DFT results

PET-MAD-S 1.6+D3(BJ) (machine-learned potential) predicts that cinnabar (mercury sulfide) (#154) (-1.5% equibiaxial strain in (101̄0)) has a volume of 23.6 Å³/atom. As measured, unstrained HgS (P3221) has a volume of 23.55 Å³/atom (diffraction).
PET-OMAD-S (machine-learned potential) predicts that LaPt₅ (#191) has a volume of 18.4 Å³/atom. Experimentally, LaPt5 (P6/mmm) has a volume of 18.42 Å³/atom (diffraction).